Calculated properties

At the r²SCAN+D3(BJ)-ATM level, SrCdOTe (P63mc) (on the lattice of SrZnOTe) shows a lowest optical phonon at the zone centre (negative if imaginary) of 46.14 cm⁻¹, a mean electronic relative permittivity of 5.675 and a long-wavelength refractive index (mean over directions) of 2.382.

At the r²SCAN+D3(BJ) level, Al2Cl2I3Br (P1) shows a mean distance from I to its 2 nearest neighbours of 2.716 Å.

According to GGA-PBEsol, cubic SnCe₃O₈ (Pm3̄m) (remark: doubtful: the cell and its end members may not have kept one structure) has an energy of mixing from CeO2 and SnO2 in the Fm-3m structure of 88.93 meV/atom.

According to PET-OMAD-S (machine-learned potential), tetragonal lithium gallium telluride (I4/mcm) (remark: without LO-TO splitting) has a highest zone-center phonon of 220 cm-1. Measurements on LiGaTe2 (I-42d) find a highest zone-centre phonon of 340 cm⁻¹ (Raman and infrared spectra).

According to MS-PBEl, orthorhombic ordered NbAs₀.₂₅P₀.₇₅ (Pmm2) has a volume of 16.2 Å³/atom.

At the vdW-DF2 level, tetragonal CdNa₂SbH (P4/mmm) shows a density of states within about 0.2 eV of the Fermi level of 0.194 states/eV per atom.

According to GGA-PBEsol, trigonal AlGa₄InSb₆ (P3m1) (-4.5% uniaxial strain along [11-20]) has an energy relative to the unstrained cell of 14.52 meV/atom and a uniaxial stress, positive in tension of -3.649 GPa.

At the HSE level, BaRhZn2 (R-3m) shows a density of states within about 0.2 eV of the Fermi level of 0.339 states/eV per atom, a shear modulus (Hill average) of 15.16 GPa, a Young's modulus (Hill average) of 41.65 GPa, an elastic constant C11 of 119.1 GPa, an elastic constant C12 of 58.85 GPa and an elastic constant C13 of 20.20 GPa.

At the DFT-LDA level, trigonal PdK₂C₂ (P3̄m1) shows a calculated band gap of 1.37 eV. Measurements on it find an optical gap of 2.55 eV (at the absorption edge's inflection point, at an unstated temperature, by diffuse reflectance, on a powder).

At the Stillinger-Weber (force field) level, rhombohedral ordered Hg₀.₂Zn₀.₈S₀.₂Se₀.₈ (R3m) (-0.5% biaxial strain in the (10-10) plane) shows a volume of 23.1 Å³/atom.

At the r²SCAN level, orthorhombic SnZrO₄ (Cmmm) shows a calculated band gap of 2.81 eV.

At the PET-OMat-S (machine-learned potential) level, orthorhombic ordered Cd₀.₅Hg₀.₅S (Pmn2₁) shows a volume of 26.6 Å³/atom.

At the PBEsol+SOC level, cubic AgSc₂Mg (Fm3̄m) shows a volume of 20.7 Å³/atom.

At the rev-vdW-DF2 level, orthorhombic tungsten (Ibam) shows a density of states within about 0.2 eV of the Fermi level of 0.982 states/eV per atom.

According to HSE, monoclinic ordered Mg₀.₅Hg₀.₅S (Cm) has a calculated band gap of 2.48 eV.

At the rMS-RPBEl level, wurtzite gallium nitride shows a calculated smallest direct gap of 1.864 eV. In experiments on it, the band gap is 3.4 eV (hexagonal).